orthorhombic SiS2 / LDA / lowest optical phonon frequency at Γ (imaginary shown as negative) 80.73 cm⁻¹
rhombohedral Ga4AlBN6 (R3), +2% uniaxial strain along [0001] / r2SCAN (remark: without LO-TO splitting) / maximum zone-center phonon frequency (no LO-TO splitting) 781 cm⁻¹
monoclinic RbKAuSb (P21/m) / PBEsol / average electron effective mass 0.32 mₑ
tetragonal ZrVSi (P4/nmm) / PBEsol (remark: without LO-TO splitting) / maximum zone-center phonon frequency (no LO-TO splitting) 384 cm⁻¹
chalcopyrite LiInS2 / LDA (remark: doubtful: it includes the strain energy of another functional's geometry) / ΔEf -1.02 eV atom⁻¹
trigonal SrZn2F6 (P-31m), +2% uniaxial strain along [1-100], other dimensions held / r2SCAN / low-frequency dielectric constant 7.5
tetragonal BaAg2GaGe (I-4m2) / r2SCAN / ρλ along the c-axis 32.79 10⁻¹⁶ Ω m²
orthorhombic CoPt2Cu3 (Cmcm) / PBEsol / ΔEf -0.02 eV atom⁻¹
fcc Cu, +2% uniaxial strain along [110] / EAM (force field) / volume 11.9 Å³/atom [measured: unstrained Cu (Fm-3m): volume = 11.81 Å³/atom (diffraction)]
orthorhombic Ga2TaAsO8 (Cmmm), -3.6% biaxial strain in the (010) plane, other dimensions held / PBEsol (remark: without LO-TO splitting) / maximum zone-center phonon frequency (no LO-TO splitting) 992 cm⁻¹
orthorhombic CrNi5 (Cmmm) / LDA+SOC / density of states within about 0.4 eV of the Fermi energy 1.526 states/eV per atom / maximum local spin moment 0.732 μB / max. abs. orbital moment on a single atom 0.007 μB
rhombohedral Al5PAs3Sb (R3m) / PBEsol / hole effective mass mh* harmonically averaged over directions 0.275 mₑ / G_VRH 37.69 GPa / VRH Young's modulus 95.77 GPa / elastic constant C11 126.6 GPa / elastic constant C12 43.85 GPa
monoclinic Mg2Cd4TeSSe4 (C2/m), -1.5% biaxial strain in the (001) plane / N12 (remark: without LO-TO splitting) / maximum zone-center phonon frequency (no LO-TO splitting) 236 cm⁻¹
monoclinic SrSnTe2 (Cm) / r2SCAN / volume 36.4 Å³/atom
BaNiO3 (P63mc) / PET-OMAD-S (machine-learned potential) (remark: doubtful) / volume 13.0 Å³/atom [measured: volume = 13.20 Å³/atom (diffraction)]
tetragonal Tl2PBi (I-42d) / r2SCAN (remark: metallic, and in good metals electrons carry most of the heat; the lattice part leaves out scattering by electrons, so may be too high) / lowest optical phonon frequency at Γ (imaginary shown as negative) 12.67 cm⁻¹ / phonon thermal conductivity along the c-axis at 300 K 0.803 W/m·K